Calculated properties

Crystal & Symmetry & System & Method & Remark & Result & observed \\
\hline
β-BiKSe2 & - & geometry optimized at the r²SCAN+rVV10 level & hybrid DFT (HSE06) & - & calculated direct gap E_g^dir 2.10 eV & BiKSe2 (alloy, Fm-3m): band gap = 0.84 eV (diffuse reflectance) \\
Al2Gd & Fd-3m, #227 & - & LAK & - & shear modulus of a randomly oriented polycrystal 69.0 GPa; effective isotropic Young modulus Y 162 GPa; effective isotropic Poisson ratio 0.178; c11 184 GPa; c12 33.8 GPa; c13 33.8 GPa & C11 = 161 GPa, C12 = 34.92 GPa (4 K, measured elastic constants) \\
D023 HfAl3 & I4/mmm & - & revPBE & - & atomic volume 17.5 Å^3/atom & - \\
Ba2O18Te3V4 & C2/c, #15 & - & revTPSS & - & atomic volume 15.4 Å^3/atom & volume = 15.09 Å³/atom (293 K, diffraction) \\
cesium nitrate (CsNO3) & P3_1, #144 & - & MS2 & - & unit cell dimension a 10.958 angstrom; c 7.757 angstrom & a = 10.902, c = 7.74 Å (diffraction) \\
spessartine (Al2Mn3O12Si3) & - & - & revPBE+D3 & D3 may have made this false & bulk modulus B_0 166 GPa & bulk modulus = 171.8 GPa (spessartine, powder, static compression XRD) \\
LiMgPO4 & Pnma & - & DFT (LDA) & - & static ε_r 7.1 & static permittivity = 6.4 (ceramic, sintered at 950 °C) \\
Cr2O8Sr3 & R-3m, #166 & r2SCAN+U relaxed structure & r2SCAN+U with independent particles and G0W0's gap & at long wavelengths & optical refractive index 2.11; double refraction 0.0844 & - \\